Simulation summary

Compound  Symmetry  System  Functional  Remark  Result  measured
iridium (001) surface  -  5.8 Å thick  WC  -  density of states within about 0.2 eV of the Fermi level 1.179 states/eV per atom  -
hexagonal PbPt (11-20) surface  -  6.5 Å thick  DFT (PBEsol)  -  work function 4.4 eV  -
KO₃RbSn₂  R-3m  Sb_Sn defect, +1% biaxial strain in the (0001) plane (indexed on the ordered cell), 25% Sb doping  DFT (LDA)  -  theoretical widest gap near the Fermi level 0.787 eV; theoretical gap between filled and empty levels 0.000 eV  -
S₄SnV  P2/m  isolated sheet, number of layers: 1  DFT (r2SCAN)  doubtful: it includes the strain energy of another functional's geometry  energy of formation -0.7 eV/atom  -
beta-copper(I) chloride (11-20) surface  -  3.8 Å thick  PBE+D3(BJ)  -  theoretical band gap 1.5 eV  bulk CuCl (F-43m): band gap 3.4 eV (direct)
CsI₆PtRb  F-43m  -  DFT (LDA)  -  volume 36 Å³/atom  -
delafossite CuO₂Y  R-3m  -  LDA+U  -  theoretical widest gap near the Fermi level 3.030 eV; theoretical gap between filled and empty levels 3.030 eV  CuO2Y (phase not stated): optical gap 3.5 eV
ordered Zr₀.₅Ti₀.₅O₂  I-4m2  -  DFT (PBE)  -  highest zone-centre vibration of the computed cell 809.2 cm⁻¹  -
ordered In₀.₂₅Ga₀.₇₅Sb  P-43m  -  DFT (PBEsol)  doubtful: it includes the strain energy of another functional's geometry  energy of formation -0.1 eV/atom  -
β-Ga2O3  C2/m  (110) surface, 9.0 Å film  MACE-MPA-0 (machine-learned potential)  doubtful: the cells may differ in a second way, such as a distortion that only some of them made, so their differences needn't come from the stated change  surface energy 1.3 J/m2  -
La2NiSnO6  P21/c  (010) surface, 8.7 Å film  DFT (PBE)  -  net moment 0.2 μB/atom  -
orthorhombic-II zirconia (001) surface  -  9.7 Å thick  DFT (PBEsol)  -  mean distance to the nearest neighbour 2.057 Å; distance between the film's outermost nuclei 9.741 Å; shortest distance between two atoms 1.989 Å  -
ordered Sn₀.₂₅Ge₀.₆₂₅Si₀.₁₂₅  P3m1  B_Si defect, substituted fraction x = 1/4  optB88-vdW  doubtful  substitution energy 0.9 eV  -
RbMnTe2  I-4m2  (100) surface, 6.5 Å film  AM05  -  theoretical band gap 0.0 eV  -
Hf6C5  C2/m  B substituting for C (site 3 of 3), 1 in 15  optB88-vdW  doubtful: it includes the strain energy of another functional's geometry  substitution energy 1.4 eV  -
AsSSbTe₂  R3m  P_S defect, substituted fraction x = 1/7  DFT (PBEsol)  -  substitution energy 0.6 eV  -
Cl₂CuLi  P3m1  -  PBE+U  -  volume 21 Å³/atom  -
PdPt₃S₃Te  Pm  -  hybrid DFT (HSE06)  -  theoretical widest gap near the Fermi level 0.765 eV; theoretical gap between filled and empty levels 0.765 eV  -
S₄SnTi  Imma  -  PET-OMAD-S (machine-learned potential)  -  energy of formation -0.8 eV/atom  -
ordered Ga₀.₇₅Al₀.₂₅Sb (11-20) surface  P3m1  8.6 Å thick  DFT (PBEsol)  -  surface energy 0.5 J/m2  -
rhombohedral LaAlO3  R-3c  (11-20) surface, 10.7 Å film  PW91  doubtful: it includes the strain energy of another functional's geometry  surface energy 1.2 J/m2  -
zinc-blende ZnS  F-43m  (110) surface, 9.6 Å film  DFT (PBE)  -  ionization energy 6.1 eV  ionisation energy 7.5 eV ((110) face, photoemission)
tin monosulfide  Pnma  -  SCAN  doubtful: it relaxed to a cell whose proportions differ from the given one's by over 8%  volume 25 Å³/atom  volume 24.19 Å³/atom (diffraction)
WMoSi4  C2/m  neutral W-on-Mo antisite, 36-atom cell  DFT (PBE)  -  density of states within about 0.4 eV of the Fermi level 0.119 states/eV per atom  -